LaY5Bi6 (space group C2/m), -2.4% uniaxial strain along [100] / PET-MAD-S 1.6 (machine-learned potential) / strain energy per atom 2.680 meV per atom / applied uniaxial stress (σ > 0 for tension) -1.116 GPa
MgC₂ (space group No. 136) / HSE06 hybrid DFT / V/N 12.7 A^3/atom
C₂I₄O₂Pt₂ (space group No. 15), -2.25% (001) biaxial strain / rVV10 / strain energy per atom 1.032 meV per atom / mean in-plane stress (negative in compression) -0.246 GPa
CdAlInS₂Te₂ (space group No. 5) / r2SCAN meta-GGA / a-axis lattice constant 8.423 Å / unit-cell parameter b 11.04 Å / unit-cell parameter c 6.056 Å / density 4.586 g/cc / ⟨dNN⟩ 2.446 Å / angle between the a and c axes of the conventional cell 132.5 deg
Ca₂Co₃Au (space group No. 166) / r²SCAN+rVV10 / E_f -0.09 eV atom⁻¹
TlAlPo₂ (space group No. 140) / r2SCAN meta-GGA / orientationally averaged effective hole mass (harmonic average) 0.496 mₑ / median optical transition energy 3.376 eV
reidite (ZrSiO₄), at 8 gigapascals / HSE06+BSE / binding energy Eb of the lowest-energy direct exciton 0.781 eV / spectral position of the lowest-energy bright exciton 5.472 eV / absorption edge at α = 10 μm⁻¹ 5.342 eV / R(589 nm) 12.67 % / optical constant n at 589 nm 2.106; vs observed: ZrSiO4 (zircon, I41/amd) at ambient pressure: refractive index = 1.94 (at 589 nm, mean over optical directions)
PtCu₆Al₇ (space group No. 10) / DFT (PBEsol) / E_f -0.30 eV atom⁻¹
C2H2N2S (space group Pnma), at 2 GPa / r²SCAN+D3(BJ) (remark: without LO-TO splitting) / highest phonon wavenumber at q = 0 (without LO–TO splitting) 3480 cm^-1
UIr₂Si₂ (space group No. 129) / r2SCAN meta-GGA (remark: not the ground state; doubtful: the cell isn't fully relaxed) / R(589 nm) 47.27 % / optical constant n at 589 nm 3.159 / absorption index k at 589 nm 2.582 / optical constant n at 193 nm 2.148 / absorption index k at 193 nm 2.013
Ba₃In₂O₆ (space group No. 139), -2.4% (001) biaxial strain / r2SCAN meta-GGA / absorption edge at α = 10 μm⁻¹ 4.234 eV / absorption index k at 589 nm 0.004 / optical constant n at 193 nm 2.414 / absorption index k at 193 nm 0.719
C₃H₆N₁₀O₃ (space group No. 1), at 6 gigapascals / DD-r²SCANH / computed bandgap energy 2.89 eV
beta-Li3PO4 (space group Pmn21), -3% uniaxial strain along [100] / DFT (PBEsol) / longest center-to-vertex distance in the P coordination polyhedron 1.555 Å / mean lateral strain ε_lat 0.873 %
W / GFN1-xTB (tight binding) / V/N 17.1 A^3/atom; vs observed: volume = 15.85 Å³/atom (diffraction)
Ag₂Ni₅ (space group No. 139) / r2SCAN meta-GGA / electronic density of states near the Fermi level (within about 0.2 eV) 0.994 states/eV per atom / near-EF spin polarization -70.45 % / largest single-site spin moment (m_max) 0.804 μB
Sc₂C (space group No. 164) / PET-OMat-S (machine-learned potential) / elastic stiffness coefficient c44 4.01 GPa / Poisson's ratio (Hill) 0.347